First-principles data

According to DFT (r2SCAN), ordered In0.875Al0.125P0.875As0.125 (space group Pm, #6) (biaxial ε_∥ = +0.5%, (001) plane) has a longest In–X distance (X = first-shell neighbor) of 2.621 angstrom and an ε_zz (z normal to the (001) plane) of -0.281 %.

According to HSE03, an isolated sheet of WSe2 (both in-plane lattice constants changed by +1%) has a VBM depth below vacuum of 5.46 eV.

At the r2SCAN+D3(BJ) level, ordered WS1.25Se0.75 (space group Pm, #6) ((001)-plane biaxial strain: +3%, cell clamped out of plane) shows an effective mass of electrons of 0.42 mₑ.

At the PBEsol+U level, ordered Ge0.5Si0.5O2 (space group Cmmm, #65) shows a harmonic mean of the directional hole effective masses of 1.263 mₑ.

According to MACE-MPA-0 (machine-learned potential), AlIn2As3 (space group Cm, #8) (Cm ordering) has an average volume per atom of 27.4 Å3/atom.

According to CHGNet 0.3.0+D3(BJ) (machine-learned potential), Mg3SeTe2 (space group P3m1, #156) (biaxial ε_∥ = -0.5%, (0001) plane) has an average volume per atom of 30.2 Å3/atom.

At the DFT-PBE level, ordered MgS0.25Se0.5Te0.25 (space group P3m1, #156) shows an incompressibility of 43 GPa.

According to PBE+D3(BJ), Sr3Ga2O5Cl2 (space group I4/mmm) (on the lattice of Ca3Ga2O5Cl2) has a calculated E_g of 2.34 eV.

According to PBE+D3(BJ), Pt3NbS6Se2 (space group P2/m, #10) (at 6 gigapascals) has an a of 4.869 angstrom, a b-axis length of 3.515 angstrom, a lattice constant c of 11.93 angstrom, a crystallographic density D_x of 8.366 g/cc, a nearest-neighbor distance averaged over all atoms of 2.412 angstrom and a minimum first-shell coordination distance d_min of Pt of 2.367 angstrom.

At the DFT-PBEsol level, an isolated sheet of MoO3 (both in-plane lattice constants changed by -0.75%) shows a VBM depth below vacuum of 8.42 eV.

At the DFT-PBE level, zincblende GaAs (space group F-43m, #216) (uniaxial strain ε = -0.8% along [110]) shows a total energy per atom referenced to zero strain of 0.498 meV per atom and a uniaxial stress σ (positive in tension) of -0.845 GPa.

According to LAK, MgZnSe2 (space group Cm) has an effective mass of electrons of 0.20 mₑ.

According to vdW-DF-C09, Ti3NbN4 (space group Pm-3m) has a ΔH_f of -2.10 eV/atom.

According to DFT-PBEsol, InCuAgPd (space group P3m1, #156) (remark: doubtful) has an average v_F of 7.455 10⁵ m/s.

According to MACE-MPA-0 (machine-learned potential), Ca2Zn5O7 (space group R3m) (remark: without LO-TO splitting) has an ω_max(Γ) of 540 cm⁻¹.

At the MACE-MPA-0 (machine-learned potential) level, CrInNa2O4 (space group C2/m, #12) (biaxial ε_∥ = -0.75%, (001) plane) shows a total energy per atom referenced to zero strain of 0.904 meV per atom and an avg. in-plane stress (+ = tension) of -1.641 GPa.

According to PET-OMat-S (machine-learned potential), Ta4CN (space group P-3, #147) has an arithmetic mean of the Voigt and Reuss shear moduli of 121.2 GPa, a Hill Young's modulus E_H of 316.8 GPa and a total energy with respect to the P31m-ordered phase of -10.10 meV per atom.

At the PET-MAD-S 1.6+D3(BJ) (machine-learned potential) level, La2SSe2 (space group P-6m2, #187) (biaxial ε_∥ = -1.2%, (10-10) plane) shows a total energy per atom referenced to zero strain of 1.940 meV per atom and an avg. in-plane stress (+ = tension) of -0.725 GPa.

Experiment gives MnPS3 (C2/m) an ordered moment of 4.43 μB (for Mn, by neutron diffraction). According to mBJ, MnPS3 (space group C2/m, #12) has a max. atomic spin moment m_s of 4.361 μ_B.

At the DFT-PBEsol level, ordered In0.25Ga0.25Al0.5N (space group Cm, #8) (uniaxially strained by +2.4% along [010], zero transverse strain) (remark: without LO-TO splitting) shows an ω_max(Γ) of 698 cm⁻¹.

At the DFT-PBE level, ordered W0.5Mo0.5O3 (space group Amm2, #38) (biaxial ε_∥ = -2%, (001) plane) shows an average volume per atom of 14.2 Å3/atom.

At the PET-OMat-S (machine-learned potential) level, ordered Ta0.5Nb0.5C (space group P-6m2, #187) shows an average volume per atom of 11.7 Å3/atom.

Experimentally, HgCsF3 (Pm-3m) has a volume of 19.09 Å³/atom (diffraction). According to RPBE, cubic perovskite HgCsF3 has an average volume per atom of 21.7 Å3/atom.

According to rev-vdW-DF2, ordered Sn0.2Ge0.8S0.2Se0.8 (space group C2/m, #12) (biaxial ε_∥ = +1.5%, (001) plane) has a total energy per atom referenced to zero strain of 3.616 meV per atom and an avg. in-plane stress (+ = tension) of 1.647 GPa.